Formula  Symmetry  System  Method  Bulk modulus [GPa]  experiment
ScNiGa5  P4/mmm  -  HSE  95  -
tetragonal NiCo₂Fe  I4/mmm  -  PET-OMat-S (machine-learned potential)  171  -
trigonal ScSiTe₃  P3̄1m  -  PET-OMAD-S+D3(BJ) (machine-learned potential)  38  -
tetragonal AlCu₆Zr  P4/mmm  -  MACE-MPA-0 (machine-learned potential)  130  -
Hf2Nb2C3  C2/m  -  PET-MAD-S 1.6 (machine-learned potential)  194  -
triclinic C₁₀H₁₂As₂O₄  P1̄  -  rVV10  13  -
orthorhombic Cu₆AgNi  Pmm2  -  EAM (force field)  120  -
monoclinic Ni₈Co₂Ir  C2/m  -  PET-OMat-S (machine-learned potential)  201  -
TiNAt  Pmmn  on the lattice of HfNAt  r2SCAN+D3(BJ)  20  -
tetragonal Zn₂SeO  P4̄m2  -  MACE-MPA-0 (machine-learned potential)  80  -
hexagonal Au₇Mo  P6̄m2  -  r²SCAN  165  -
tetragonal K₂CsAsO₄  I4̄2m  -  GGA-PBEsol  34  -
TiGeSe  P4/nmm  -  PET-MAD-S 1.6 (machine-learned potential)  107  -
Al2PAs  R-3m  on the lattice of Ga2PAs  GFN1-xTB (tight binding)  40  -
tetragonal Au₂MoNb₂  I4/mmm  -  r²SCAN  204  -
orthorhombic Np  Pnma  -  CHGNet 0.3.0 (machine-learned potential)  203  bulk modulus = 118 GPa (295 K, energy-dispersive X-ray diffraction in a diamond anvil cell to 52 GPa)
tetragonal MgGe₂  I4/mmm  -  GGA-PBEsol  57  -
rhombohedral PtNiF₆  R3̄  -  r²SCAN  50  -
SrAuAs  P-6m2  -  HSE  61  -
trigonal Al₂CrTa₃C₂  P3m1  -  HISS  214  -
orthorhombic CuNiCoTi  Pmmm  -  r²SCAN  202  -
tetragonal Ag₂Au₅Mg  I4/mmm  -  GGA-PBEsol  142  -
cubic Zn₁₂Cr  Im3̄  at the lattice parameters of CrAl₁₂  SevenNet-l3i5 (machine-learned potential)  55  -
tetragonal Ga₂CS  I4̄2d  at the lattice parameters of Al₂CS  SevenNet-l3i5 (machine-learned potential)  111  -